Simulation summary

crystal; space group; system; method; remark; result; lab value
Pt2GeSi; Pmn21; (100) surface, 7.3 Å film; DFT (PBE); -; "mean distance to the nearest neighbour 2.420 Å; distance between the film's outermost nuclei 5.907 Å; shortest distance between two atoms 2.357 Å"; -
Si₂CGe; #115; -; DFT (PBEsol); -; density of states within about 0.4 eV of the Fermi level 0.199 states/eV per atom; -
ε-InAu₃; -; (100) face, 9.4 Å thin film; revPBE+D3; doubtful: it includes the strain energy of another functional's geometry; surface energy 1.5 J/m²; -
Ni₃Hf; #194; (0001) face, 6.4 Å thin film; RPBE; doubtful; density of states within about 0.2 eV of the Fermi level 0.811 states/eV per atom; -
ThCr2Si2-type BaRu2As2; I4/mmm; (101) surface, 11.9 Å film; DFT (PBEsol); -; density of states within about 0.2 eV of the Fermi level 0.679 states/eV per atom; -
MgZn2O3; Immm; (001) surface, 18.0 Å film; HSE06@PBE; -; theoretical band gap 2.6 eV; MgZn2O3 (alloy, P63mc): band gap 3.99 eV (film, optical transmission)
α-hafnium; -; (101̄0) face, 8.3 Å thin film; DFT (PBE); -; surface energy 1.9 J/m²; -
B1 hafnium nitride; -; (001) face, 4.5 Å thin film; r2SCAN meta-GGA; -; density of states within about 0.2 eV of the Fermi level 0.431 states/eV per atom; -
WCr; #221; -; r2SCAN meta-GGA; doubtful; "density of states within about 0.4 eV of the Fermi level 0.477 states/eV per atom; Drude plasma energy (mean over directions) 4.837 eV; resistivity times mean free path, ρλ (mean over directions) 12.62 10⁻¹⁶ Ω m²; energy of mixing from Cr and W in the Im-3m structure 14.68 meV/atom"; -
TaC; P63mc; -; r2SCAN meta-GGA; -; density of states within about 0.4 eV of the Fermi level 0.336 states/eV per atom; -
thorium germanate; #141; -; DFT (PBEsol); -; "elastic constant C44 52.28 GPa; highest zone-centre vibration of the computed cell 803.5 cm⁻¹; Poisson's ratio (Hill average) 0.352; longitudinal speed of sound in a polycrystal 5.779 km/s; transverse speed of sound in a polycrystal 2.764 km/s; elastic Debye temperature 381.6 K"; -
TaNbMn4; F-43m; neutral Nb vacancy, 24-atom cell; r2SCAN meta-GGA; doubtful; net spin moment of the cell 17.3 μB; -
TaTiSi₄; #12; (110) face, 6.8 Å thin film; DFT (PBEsol); -; density of states within about 0.2 eV of the Fermi level 0.654 states/eV per atom; -
2H-gallium phosphide; -; (101̄0) face, 10.0 Å thin film; HSE06@PBE; -; theoretical smallest direct gap 2.232 eV; GaP (P63mc): band gap 2.19 eV (nanostructure, film, 10 K, photoluminescence excitation)
θ-alumina; #12; -; DFT (PBEsol); -; highest zone-centre vibration of the computed cell 816.0 cm⁻¹; -
BiSi2NbO8; I-4m2; -; DFT (PBE); -; "lattice constant a 6.884 Å; lattice constant c 6.023 Å; density 5.654 g/cm³; mean distance to the nearest neighbour 1.756 Å; shortest distance between two atoms 1.650 Å"; -